In experiments on ZnRh2O4 (Fd-3m), the optical gap is 2.1 eV (absorption onset, p-type).
Q: What does PBE give for zinc rhodium oxide in No. 227 ((001)-plane biaxial strain: +1%) (remark: doubtful: the k-points may have missed a band edge, or a crossing of bands)?
A: The calculated smallest direct gap is 0.856 eV.

Task: estimate the PET-OMAD-S (machine-learned potential) result for ordered PbS0.25Se0.75 in No. 139 ([001] axis strained uniaxially by +0.75%).
Answer: volume 27.9 Å³/atom

Q: What does LDA give for TiMoSeS in P3m1 (+0.75% uniaxial strain along [11-20])?
A: The volume is 14.9 Å³/atom.

Q: What does SevenNet-0 (machine-learned potential) give for Fe2Co3Ni3 in No. 115?
A: The energy of formation is -0.02 eV/atom.

In experiments on MnGeO3 (R-3), the ordered moment is 4.6 μB (for Mn, 4.2 K, time-of-flight neutron powder diffraction).
Q: What does r2SCAN give for ilmenite-type manganese metagermanate?
A: The largest spin moment on one atom is 4.530 μB.

Q: What does r2SCAN give for ordered Si2.5Ge0.5C2 in No. 160 (P = 5 GPa) (remark: doubtful: the cell's symmetry or starting geometry may have kept it from a lower structure)?
A: The density of states within about 0.2 eV of the Fermi level is 0.212 states/eV per atom.

Task: estimate the optB86b-vdW result for Zn2PbSn in Pm (+2% biaxial strain in the (001) plane).
Answer: density of states within about 0.2 eV of the Fermi level 0.404 states/eV per atom, mean Fermi velocity 10.86 10⁵ m/s, energy relative to the unstrained cell 4.034 meV/atom and mean in-plane stress, positive in tension 1.301 GPa

Q: What does vdW-DF-cx give for a sheet of cadmium iodide?
A: The mean in-plane Young's modulus of the sheet is 27.16 N/m.

Q: What does r²SCAN+D3(BJ) give for YNbSe2Te2 in P-6m2?
A: The lattice constant a is 3.909 Å, the lattice constant c is 12.41 Å, the density is 6.015 g/cm³, the mean distance to the nearest neighbour is 2.818 Å, the shortest distance from Te to its first shell of neighbours is 2.839 Å and the longest distance from Te to its first shell of neighbours is 2.839 Å.

Task: estimate the PET-OMat-S (machine-learned potential) result for In2AuSb3 in No. 8 (ordered P1 structure).
Answer: energy of formation -0.01 eV/atom

Q: What does PET-OMAD-S (machine-learned potential) give for Zn6SSe5 in Cm (remark: without LO-TO splitting)?
A: The top optical phonon is 301 cm-1.

Q: What does PBEsol give for Co2PdPtNi2 in No. 156 ([0001] axis strained uniaxially by +0.8%)?
A: The mean transverse strain is -0.187 %.